BeMgSnSiP4 [I-4]
functional: PET-MAD-S 1.6 (machine-learned potential)
cell volume per atom: 21 A^3/atom

Pb3S2Se [Immm]
functional: PBEsol
cell volume per atom: 26 A^3/atom

NaZn2AlSe3S [Cm]
functional: HSE06
cell volume per atom: 24 A^3/atom

PbRuTeO6 [P312], at 2.5 gigapascals
functional: vdW-DF2
cell volume per atom: 15 A^3/atom

CaAuF5 [P-1]
functional: SevenNet-l3i5 (machine-learned potential)
cell volume per atom: 18 A^3/atom

ordered Ga0.75Al0.25P0.25As0.75 [Pmm2], under biaxial strain of +1% in the (001) plane
functional: mBEEF
remark: doubtful: the cell may not be fully relaxed
cell volume per atom: 23 A^3/atom

Ga3NP2 [I-4m2], -1% strain applied along the [001] axis
functional: r²SCAN
cell volume per atom: 17 A^3/atom

BaCa4Cd [P4/mmm], under biaxial strain of -3% in the (001) plane
functional: AM05
cell volume per atom: 37 A^3/atom

KPSSe2 [Immm]
functional: r²SCAN
cell volume per atom: 29 A^3/atom

SrAu2MgSn [I-4m2]
functional: r²SCAN
cell volume per atom: 24 A^3/atom

FeNi3 [P4/mmm]
functional: r2SCAN-L
remark: not the ground state
cell volume per atom: 11 A^3/atom
experiment: FeNi3 (Pm-3m): volume = 11.14 Å³/atom (diffraction)

A15 V3Ir [Pm-3n]
functional: LDA
cell volume per atom: 13 A^3/atom
experiment: volume = 13.70 Å³/atom (diffraction)

ordered Cs0.4Li0.6At [C2/m]
functional: PET-MAD-S 1.6 (machine-learned potential)
remark: doubtful: it relaxed to a cell whose proportions differ from the given one's by over 8%
cell volume per atom: 44 A^3/atom

Hf4NiCu [P4/mmm]
functional: PBEsol
cell volume per atom: 18 A^3/atom

hexagonal hafnium diboride
functional: PET-OMAD-S (machine-learned potential)
cell volume per atom: 10 A^3/atom
experiment: volume = 9.90 Å³/atom (diffraction)

AcHgO6I [P312], under biaxial strain of -1.5% in the (0001) plane
functional: r²SCAN
cell volume per atom: 16 A^3/atom

InB3As4 [Cm]
functional: r²SCAN
cell volume per atom: 17 A^3/atom

AlB3N4 [P-43m], -1% strain applied along the [110] axis
functional: GFN1-xTB (tight binding)
cell volume per atom: 7 A^3/atom

ordered NaGaS0.5Se1.5 [R3m]
functional: BEEF-vdW
cell volume per atom: 27 A^3/atom

thallium cobalt trichloride (TlCoCl3) [P63/mmc], under biaxial strain of -1.6% in the (10-10) plane
functional: PBEsol
cell volume per atom: 22 A^3/atom

MgLa2Ga3 [P4/mmm]
functional: PBEsol
cell volume per atom: 23 A^3/atom

AuAl3As2Se2 [P-4m2]
functional: PBEsol+U
cell volume per atom: 23 A^3/atom

B2 AuMg, under biaxial strain of +2.25% in the (001) plane
functional: r²SCAN
cell volume per atom: 18 A^3/atom
experiment: unstrained AuMg (Pm-3m): volume = 17.48 Å³/atom (diffraction)

CoAl3 [Cmcm]
functional: BEEF-vdW
cell volume per atom: 14 A^3/atom

B2AsP [R3m], superlattice with a 4 + 4 repeat
functional: PBEsol
cell volume per atom: 13 A^3/atom

InBNP [P3m1]
functional: vdW-DF-cx
cell volume per atom: 14 A^3/atom

Ga5Sb3Se3 [Pmm2]
functional: HSE06
cell volume per atom: 28 A^3/atom

BeZn2CdS4 [P-42m]
functional: MACE-MPA-0 (machine-learned potential)
cell volume per atom: 20 A^3/atom

Zr3Sn [Pm-3m]
functional: HISS
cell volume per atom: 22 A^3/atom
experiment: Zr3Sn (Pm-3n): volume = 22.31 Å³/atom (diffraction)

BiSeCl [P3m1]
functional: PBEsol+D3
remark: doubtful: it relaxed to a cell whose proportions differ from the given one's by over 8%
cell volume per atom: 28 A^3/atom

InGa2PSb2 [P3m1]
functional: r2SCAN+SOC
cell volume per atom: 28 A^3/atom

NbMoAs2 [P3m1]
functional: LDA
cell volume per atom: 16 A^3/atom